DFT results

| crystal | symmetry | case | method | remark | result | experiment |
|---|---|---|---|---|---|---|
| shandite (Ni3Pb2S2) | - | V_S⁰, 28-atom simulation cell, with respect to the elemental phases | WC | doubtful: it includes the strain energy of another functional's geometry | E_f 2.9 eV | - |
| Heusler HfCo2Al | - | - | DFT (PBEsol) | - | cell length a 5.964 Å | a = 6.045 Å |
| Pt3AgCu8 | Pmmm | - | r²SCAN+rVV10 | - | electronic density of states near the Fermi level (within about 0.4 eV) 0.414 states/eV per atom | - |
| Ta2Ni3 | P4/nmm | Nb_Ta (10-fold site), 1 in every 16 substituted | r2SCAN meta-GGA | - | ΔE_sub 0.3 eV | - |
| K2MgGeS4 | C2 | (100) surface, 7.1 Å film | DFT (PBEsol) | - | calculated Eg (direct) 2.769 eV | - |
| Pd2Si | P31m | As_Si (site 2 of 2), 1 in every 9 substituted | DFT (PBEsol) | - | electronic density of states near the Fermi level (within about 0.4 eV) 0.197 states/eV per atom | - |
| PbZnSeTe | P3m1 | 2D sheet, 2 ML | HSE06+D3 | doubtful | IP 5.9 eV | - |
| SnPbCd2Br4I4 | P-1 | - | r²SCAN+rVV10+SOC | - | effective mass of electrons 0.62 mₑ | - |
| Ge5Si7 | P2 | V_Si⁰ (site 3 of 5), 48-atom simulation cell | r2SCAN meta-GGA | - | average outward breathing displacement of the defect's nearest neighbours -0.295 Å; largest atomic shift in the host crystal 0.444 Å | - |
| PtTe2 | C2/m | 2D sheet, 3 ML | rVV10 | - | electronic density of states near the Fermi level (within about 0.2 eV) 0.255 states/eV per atom | - |
| V2PdAgS4 | P-3m1 | - | PBEsol+DMFT | - | largest persistent d-electron local moment in the paramagnet 0.221 Bohr magnetons; largest instantaneous d-shell moment m_inst 1.815 Bohr magnetons; m*/m_band 1.325 | - |
| (10-10) Pd2Te3 surface | P-3m1 | t_film = 10.6 Å | DFT (PBEsol) | - | WF 4.7 eV | - |
| CoSn2 | I4/mcm | - | HSE06 hybrid DFT | - | electronic density of states near the Fermi level (within about 0.2 eV) 0.299 states/eV per atom | - |
| TaNb2WS2O6 | Cm | - | r²SCAN+D3(BJ) | - | average bond length from S to its 3 closest atoms 2.437 Å; average bond length from O to its 3 closest atoms 2.072 Å | - |
| CuAl2-type Fe2B | - | Sb_Fe, 1 in every 16 substituted | r2SCAN meta-GGA | doubtful: two programs disagree under PBEsol | ΔE_sub 3.5 eV | - |
| (110) La5YAg4 surface | P4/mmm | t_film = 7.9 Å | DFT (PBEsol) | - | surface energy σ 0.9 J m⁻² | - |